Q: What does DFT (PBEsol) give for ScInN2 (#59) (uniaxial [001] strain of -1%)?
A: The volume per atom is 12 A^3/atom.

Q: What does PET-MAD-S 1.6 (machine-learned potential) give for AgSn2Te3 (#71) (uniaxial [010] strain of +1%)?
A: The volume per atom is 30 A^3/atom.

Task: estimate the HSEsol+SOC result for MgTi2Zn (#99).
Answer: volume per atom 17 A^3/atom

Task: estimate the hybrid DFT (HSE06) result for CsBeBr3 (#36).
Answer: volume per atom 36 A^3/atom

Task: estimate the DFT-LDA result for Nb2CSb (#166).
Answer: volume per atom 16 A^3/atom

Task: estimate the DFT (r2SCAN) result for Na2SbInTe4 (#10).
Answer: volume per atom 31 A^3/atom

Q: What does DFT (r2SCAN) give for SbTaO4 (#36)?
A: The volume per atom is 14 A^3/atom.
Experiment gives SbTaO4 (Pnna) a volume of 13.37 Å³/atom (diffraction).

Q: What does DFT (PBEsol) give for Cd2Hg2SeS2Te (#6)?
A: The volume per atom is 28 A^3/atom.

Task: estimate the DFT (r2SCAN) result for Sr2AuAs (#225).
Answer: volume per atom 28 A^3/atom

Q: What does PET-MAD-S 1.6+D3(BJ) (machine-learned potential) give for HfSn2O6 (#162) (uniaxial [0001] strain of +2.4%)?
A: The volume per atom is 12 A^3/atom.

Task: estimate the DFT (PBEsol) result for Ca2OS (#166).
Answer: volume per atom 18 A^3/atom

Task: estimate the DFT (r2SCAN) result for Li2Ga2SeS3 (#5).
Answer: volume per atom 21 A^3/atom

Task: estimate the DFT (PBEsol) result for Rh5Pd (#123).
Answer: volume per atom 14 A^3/atom

Q: What does r2SCAN+rVV10 give for Nb8AsP7 (Cmm2) (at 12 GPa)?
A: The volume per atom is 15 A^3/atom.

Q: What does DFT (r2SCAN) give for FeIr2Rh (#119)?
A: The volume per atom is 14 A^3/atom.

Task: estimate the DFT (r2SCAN) result for AgAu4Sn (#216).
Answer: volume per atom 20 A^3/atom

Task: estimate the DFT (r2SCAN) result for GaScIn2N4 (#65).
Answer: volume per atom 12 A^3/atom

Task: estimate the DFT (PBEsol) result for SnSi3O8 (#81).
Answer: volume per atom 16 A^3/atom

Q: What does rev-vdW-DF2 give for Zr2WTa3 (R-3m)?
A: The volume per atom is 20 A^3/atom.

Task: estimate the PET-OMat-S+D3(BJ) (machine-learned potential) result for alpha-Bi2SeO5 (Aem2) (-0.8% biaxial strain in the (100) plane).
Answer: volume per atom 16 A^3/atom
In experiments on unstrained Bi2SeO5 (Aem2), the volume is 15.91 Å³/atom (293 K, diffraction).

Q: What does PET-OMAD-S+D3(BJ) (machine-learned potential) give for SnS2 (#72)?
A: The volume per atom is 26 A^3/atom.

Q: What does hybrid DFT (HSE06) give for Pb2SnSeTe2 (#44)?
A: The volume per atom is 32 A^3/atom.

Q: What does DFT (PBEsol) give for Al5Ga3O12 (#1) (remark: doubtful: the cell isn't fully relaxed)?
A: The volume per atom is 9 A^3/atom.

Q: What does DFT (r2SCAN) give for Ba4As2HBr (#166)?
A: The volume per atom is 36 A^3/atom.

Task: estimate the PET-OMAD-S (machine-learned potential) result for AgCu2AsTe4 (I-42m) (-0.8% biaxial strain in the (001) plane).
Answer: volume per atom 27 A^3/atom

Q: What does hybrid DFT (HSE06) give for Hf2Mn (#139)?
A: The volume per atom is 18 A^3/atom.

Q: What does PET-MAD-S 1.6 (machine-learned potential) give for BaZnGaSi2 (#119)?
A: The volume per atom is 21 A^3/atom.

Q: What does DFT (PBEsol) give for BaCaMgTe3 (Cmcm) (-3% biaxial strain in the (100) plane)?
A: The volume per atom is 32 A^3/atom.

Task: estimate the optB88-vdW result for LiCdPO4 (I-4).
Answer: volume per atom 14 A^3/atom
As measured, LiCdPO4 (Pna21) has a volume of 11.54 Å³/atom (diffraction).

Task: estimate the mBEEF result for TiIrSi (Pnma).
Answer: volume per atom 14 A^3/atom

Q: What does rev-vdW-DF2 give for LiTiRhPb (F-43m) (at 2.5 GPa)?
A: The volume per atom is 16 A^3/atom.

Task: estimate the TM result for MoZn6 (#225).
Answer: volume per atom 16 A^3/atom